Simulation summary

Q: What does PBEsol give for Ga4As (P-43m)?
A: The density of states N(E) averaged over approximately E_F ± 0.2 eV is 0.383 states/eV per atom.

Task: estimate the LDA result for L12 ScIn3.
Answer: V/N 21.3 Å³ per atom
Measurements on it find a volume of 22.18 Å³/atom (diffraction).

Q: What does PBE give for a sheet of GaTe (+6% uniaxial strain in its plane, at right angles to a shortest lattice vector)?
A: The hole effective mass (harmonic mean over directions) is 1.360 mₑ, the E_strain is 19.91 meV/atom and the σ_2D (uniaxial, tensile positive) is 2.823 N/m.

Task: estimate the r2SCAN result for magnesium monoxide (Fm-3m) (under biaxial strain of +3% in the (001) plane).
Answer: V/N 9.6 Å³ per atom
Experimentally, unstrained MgO (Fm-3m) has a volume of 9.44 Å³/atom (diffraction).

Q: What does r²SCAN+D3(BJ)-ATM+SOC give for cubic perovskite AlLaO3?
A: The electron effective mass is 0.55 mₑ.

Task: estimate the PBE+D3(BJ) result for δ-GaSe (P63mc).
Answer: enthalpy of formation -0.57 eV per atom
In experiments on GaSe (phase not stated), the formation enthalpy is -38 kcal/mol (298 K).

Q: What does PET-OMat-S (machine-learned potential) give for carbon dioxide (P3_221)?
A: The V/N is 7.4 Å³ per atom.
When CO2 (Pa-3) is measured, the volume is 14.82 Å³/atom (150 K, diffraction).

Q: What does r2SCAN give for ditantalum pentoxide (Cm) (remark: doubtful: the result may have an error that comes from the set-up or the analysis)?
A: The distance from O to its farthest first-shell neighbor is 2.418 Å.

Q: What does PBE give for CaCd2ZnO4 (Pm)?
A: The electron effective mass is 0.18 mₑ.

Q: What does PBEsol give for magnesium silicon arsenide (R-3m) (under biaxial strain of +1% in the (0001) plane)?
A: The perpendicular strain ε_⊥ along the (0001) normal is -0.689 %.

Q: What does PBE give for HfTaNb2N4 (Pmm2) (under biaxial strain of -1.5% in the (001) plane)?
A: The density of states N(E) averaged over approximately E_F ± 0.2 eV is 0.314 states/eV per atom.

Q: What does EAM (force field) give for α-zirconium (+1% [0001] uniaxial strain)?
A: The lowest Γ-point phonon frequency excluding acoustic modes (imaginary reported as negative) is 86.06 1/cm.

Task: estimate the MACE-MPA-0 (machine-learned potential) result for δ′-niobium(III) nitride (P6_3/mmc) (+2% [0001] uniaxial strain).
Answer: lowest Γ-point phonon frequency excluding acoustic modes (imaginary reported as negative) 180.4 1/cm

Q: What does rev-vdW-DF2 give for PbSnSe3 (R3m)?
A: The V/N is 27.2 Å³ per atom.

Task: estimate the PBE result for Pd2RuNiGe2 (P-6m2) (P = 7.5 GPa).
Answer: density of states N(E) averaged over approximately E_F ± 0.2 eV 0.525 states/eV per atom

Q: What does LDA give for InGaAl2P4 (Pm) (+2.25% shear strain between [001] and [100])?
A: The average nearest-neighbor distance is 2.364 Å, the shortest center-to-vertex distance in the Ga coordination polyhedron is 2.359 Å and the distance from Ga to its farthest first-shell neighbor is 2.376 Å.

Q: What does LDA give for Cd6SeSTe4 (P3) (-2.4% [1-100] uniaxial strain)?
A: The E_strain is 2.621 meV/atom and the longitudinal stress in uniaxial tension (+) or compression (−) is -1.088 GPa.

Q: What does HSE06@PBE give for LiTl2Bi3Se6 (C2/m) ((010) in-plane biaxial strain of +1.5%, no out-of-plane cell relaxation)?
A: The calculated energy band gap is 0.85 eV.

Q: What does HSE06 give for manganese diselenide (Fd-3m)?
A: The calculated energy band gap is 0.00 eV.

Task: estimate the PBE result for ordered Mg0.5Zn0.5Al2O4 (F-43m).
Answer: electron effective mass 0.36 mₑ

Q: What does SevenNet-l3i5 (machine-learned potential) give for ordered Ta0.4Nb0.6C (C2/m)?
A: The Hill-averaged shear modulus G_H is 162.6 GPa, the polycrystalline Young's modulus (Hill) is 414.6 GPa, the ν (Hill average) is 0.275, the speed of sound (longitudinal, polycrystalline) is 7.156 km/s, the isotropic aggregate V_S is 3.984 km/s and the Θ_D (elastic) is 587.5 K.

Task: estimate the PBE result for Zr3WRu2Si3 (Amm2) (under biaxial strain of +1.5% in the (100) plane).
Answer: V/N 16.6 Å³ per atom

Q: What does PBE give for ordered PbS0.8Se0.2 (R-3m) (+1.6% axial strain along [1-100] at fixed cross-section)?
A: The E_strain is 1.817 meV/atom and the longitudinal stress in uniaxial tension (+) or compression (−) is 1.352 GPa.

Q: What does LDA give for kalsilite (KAlSiO4) (P63) (remark: doubtful: it includes the strain energy of another functional's geometry)?
A: The enthalpy of formation is -3.03 eV per atom.
As measured, KAlSiO4 (P63) has a formation enthalpy of -2111.8 kJ/mol (kalsilite, 298 K).

Q: What does GFN1-xTB (tight binding) give for GeSi2N4 (Pm) (under biaxial strain of +1% in the (100) plane)?
A: The V/N is 11.9 Å³ per atom.

Task: estimate the PBE result for Ca2AuGaO4 (P4/mmm).
Answer: enthalpy of formation -1.68 eV per atom

Task: estimate the PET-MAD-S 1.6 (machine-learned potential) result for Ag2CuAl2 (Immm) (under biaxial strain of -0.5% in the (001) plane).
Answer: V/N 15.4 Å³ per atom

Task: estimate the WC result for Fe2CoNi (Pmmm).
Answer: density of states N(E) averaged over approximately E_F ± 0.2 eV 0.945 states/eV per atom, average electron speed at the Fermi level 3.130 10⁵ m/s, spin polarisation of the electronic states near the Fermi level -60.04 % and maximum local spin moment 2.688 Bohr magnetons

Q: What does PBEsol give for PbZr3O4F6 (Fm-3m) (+1.5% biaxial strain in the (001) plane)?
A: The calculated energy band gap is 2.76 eV.

Task: estimate the LDA result for iron monoaluminide (Pm-3m) (-1% [001] uniaxial strain).
Answer: calculated energy band gap 0.00 eV
Experimentally, unstrained FeAl (Pm-3m) has a band gap of 0 eV (metallic, no gap).

Q: What does r2SCAN give for AuCu3OS (R3m)?
A: The hole effective mass (harmonic mean over directions) is 0.532 mₑ.

Q: What does PBE give for β-Ge3N4 (P63/m)?
A: The cell parameter a is 8.122 Å, the cell length c is 3.111 Å, the density is 5.118 g/cm3, the average nearest-neighbor distance is 1.852 Å, the shortest center-to-vertex distance in the N coordination polyhedron is 1.850 Å and the distance from N to its farthest first-shell neighbor is 1.863 Å.
Experiment gives Ge3N4 (P63/m) a = 8.032, c = 3.078 Å (β). Experiment gives Ge3N4 (hexagonal) a density of 5.25 g/cm³ (powder, 298 K).